Computed values

With revPBE, we obtain for zinc-blende gallium antimonide ((110) in-plane biaxial strain of +2.4%) (remark: doubtful) a mean biaxial stress (tension positive) of 2.162 GPa.
With DFT (PBEsol), we obtain for monoclinic Cd₂As₃I (space group No. 15) ((001) biaxial strain, ε_∥ = +4.5%, ε_⊥ = 0) a directional harmonic mean hole mass ⟨1/m_h*⟩⁻¹ of 0.463 m₀ and a mean biaxial stress (tension positive) of 3.787 GPa.
With DFT (r2SCAN), we obtain for monoclinic ZrSi₂CGe₂ (space group No. 8) an E_f of 0.10 eV per atom.
Calculations on TaNi3 (space group Pmmn) (+1.5% uniaxial strain along [001]) with DFT (PBE) yield a longest center-to-vertex distance in the Ta coordination polyhedron of 2.671 Å and a mean transverse strain ε_trans of -0.454 %.
Calculations on hexagonal vanadium mononitride (space group No. 194) with PET-MAD-S 1.6 (machine-learned potential) yield a volume of 8.6 Å³ per atom. When VN (Fm-3m) is measured, the volume is 8.79 Å³/atom (diffraction).
With DFT (PBEsol), we obtain for PtNiGeSi (space group Pm) (at 5 GPa) a volume of 13.6 Å³ per atom.
Calculations on rhombohedral BiRuO₃ (space group No. 161) ((0001) in-plane biaxial strain of +1.6%) with MACE-MPA-0 (machine-learned potential) yield a volume of 12.9 Å³ per atom.
With PBE0, we obtain for cubic lanthanum(III) oxide (space group No. 206) (lattice fixed to that of Gd₂O₃) a computed band gap of 5.65 eV. In experiments on La2O3 (C-form, Ia-3), the optical gap is 5.6 eV (film, onset of strong absorption, UV absorption edge).
With DFT (PBEsol), we obtain for tetragonal BaPbSn₂O₆ (space group No. 123) an E_f of -1.88 eV per atom.
With DFT (PBE), we obtain for B2 ScAg (space group Pm-3m) a mean density of states in a window of roughly ±0.2 eV centred on E_F of 0.865 states/eV per atom, an average v_F of 4.328 10⁵ m/s, a polycrystalline shear modulus in the Voigt-Reuss-Hill approximation of 28.22 GPa, an aggregate Young's modulus Y (VRH) of 75.88 GPa, a C11 of 101.2 GPa and a C12 of 71.44 GPa.
With MACE-MPA-0 (machine-learned potential), we obtain for hexagonal ordered W₀.₅Mo₀.₅Ni₃ (space group No. 187) an E_f of -0.06 eV per atom.
Calculations on orthorhombic ordered Cd₀.₂Hg₀.₈S₀.₂Se₀.₈ (space group No. 44) with PET-MAD-S 1.6 (machine-learned potential) (remark: without LO-TO splitting) yield a highest-frequency Γ mode without LO–TO splitting of 235 1/cm.